When ordered Zr₁.₅Ti₁.₅Ir [R32] is calculated with r2SCAN+rVV10, the energy of formation is -0.50 eV per atom.
When Ti2V3N5 [P-6m2] is calculated with DFT (LDA) (remark: doubtful: it includes the strain energy of another functional's geometry), the energy of formation is -1.63 eV per atom.
When Li₇Cu [Cmmm] is calculated with DFT-r2SCAN, the energy of formation is 0.03 eV per atom.
When rubidium niobate (RbNbO₃) [R3m] is calculated with DFT-PBEsol, the energy of formation is -2.56 eV per atom.
We ran r2SCAN+rVV10 on RuMoS₄Cl [P4/nmm] and found that its energy of formation is -0.34 eV per atom.
We ran LAK on SrLa₂NbO₆ [R-3] (remark: doubtful: it includes the strain energy of another functional's geometry) and found that its energy of formation is -3.29 eV per atom.
When GaAlNSb [Cm] (58% unlike-species pairs, Cm ordering) is calculated with DFT-PBEsol, the energy of formation is -0.25 eV per atom.
When Mg₂Cd₅S₅Se₂ [Cm] is calculated with DFT-PBEsol, the energy of formation is -0.82 eV per atom.
We ran DFT-PBEsol on CsInSe3 [Cc] and found that its energy of formation is -0.70 eV per atom.
When Ni₅BiIn₉ [P31m] is calculated with DFT-r2SCAN, the energy of formation is -0.01 eV per atom.
We ran rSCAN on ordered Si₀.₅Ge₀.₅ [P4₃22] (remark: doubtful: it includes the strain energy of another functional's geometry) and found that its energy of formation is 0.01 eV per atom.
We ran MS-B86bl on Pd₃Pb₄ [C2/m] (remark: doubtful: it includes the strain energy of another functional's geometry) and found that its energy of formation is -0.24 eV per atom.
When Y₃Sc₂InN₆ [Pmm2] is calculated with DFT-r2SCAN, the energy of formation is -1.70 eV per atom.
When CrS2 [Fmm2] is calculated with r2SCAN+D3(BJ), the energy of formation is -0.71 eV per atom.
When Ag₄Sn₂BiSb [F222] is calculated with DFT-PBEsol (remark: doubtful: the cell's symmetry or starting geometry may have kept it from a lower structure), the energy of formation is 0.16 eV per atom.
We ran PET-OMAD-S (machine-learned potential) on Ga₅AlN₃As₃ [P3m1] and found that its energy of formation is -0.25 eV per atom.
We ran DFT-PBEsol on Ti2NbGa2 [P4/mbm] and found that its energy of formation is -0.42 eV per atom.
Experimentally, ScSb (Fm-3m) has a formation enthalpy of -224 kJ/mol (298 K, direct synthesis calorimetry). When scandium antimonide (ScSb) [P4/mmm] is calculated with DFT-PBEsol (remark: doubtful), the energy of formation is -0.68 eV per atom.
We ran OFR2 on TaW2Ru [Fm-3m] and found that its energy of formation is 0.12 eV per atom.
When ordered Mg₀.₅Zn₀.₅S [P3m1] is calculated with DFT-r2SCAN, the energy of formation is -1.31 eV per atom.
When Sr₃MnO [Pm-3m] is calculated with DFT-HSE06 (remark: doubtful: it includes the strain energy of another functional's geometry), the energy of formation is -0.96 eV per atom.
When SrMg₅Bi₄ [P-3m1] is calculated with DFT-HSE06 (remark: doubtful: it includes the strain energy of another functional's geometry), the energy of formation is -0.52 eV per atom.
We ran DFT-r2SCAN on La₄ZnAg₂Ga [R-3m] (50% unlike-species pairs, R-3m ordering) and found that its energy of formation is -0.39 eV per atom.
When Zn₂GeSiP₄ [I-4] is calculated with DFT-HSE06 (remark: doubtful: it includes the strain energy of another functional's geometry), the energy of formation is -0.32 eV per atom.
When TaNbWMo [F-43m] is calculated with SevenNet-l3i5 (machine-learned potential), the energy of formation is -0.13 eV per atom.
We ran DFT (LDA) on ordered MnIn₀.₅Ga₀.₅ [P4/mmm] and found that its energy of formation is 0.19 eV per atom.
We ran DFT (LDA) on Cs₃PSeS₂ [Cc] (remark: doubtful: it includes the strain energy of another functional's geometry) and found that its energy of formation is -1.00 eV per atom.
When InGa₃P₂Sb₂ [I-4m2] is calculated with PET-OMat-S (machine-learned potential), the energy of formation is -0.17 eV per atom.
We ran DFT-PBEsol on Hg₂Cd₃S₃Te₂ [R3m] and found that its energy of formation is -0.36 eV per atom.
We ran DFT-PBEsol on LaAg3Al2 [P6/mmm] and found that its energy of formation is -0.30 eV per atom.
We ran DFT-HSE06 on SrLa2SnO6 [R-3] and found that its energy of formation is -2.89 eV per atom.
We ran rev-vdW-DF2 on GeSe₃ [P2₁/m] and found that its energy of formation is -0.08 eV per atom.